Calculated properties

tetragonal LiInO₂, -1% biaxial strain in the (001) plane by PBE → hole effective mass (harmonic mean over directions) 0.961 mₑ
wurtzite ZnS (P6₃mc) by SCAN → hole effective mass (harmonic mean over directions) 0.473 mₑ [lab value: hole mass 1.4 m_e (along c, top)]
defect chalcopyrite HgGa₂S₄ by WC → hole effective mass (harmonic mean over directions) 0.377 mₑ
rhombohedral AlBAs₂ (R3m) by PBEsol → hole effective mass (harmonic mean over directions) 0.219 mₑ, GH 59.87 GPa, Young's modulus (Voigt–Reuss–Hill average) 147.2 GPa, stiffness matrix element C11 166.6 GPa, stiffness matrix element C12 42.56 GPa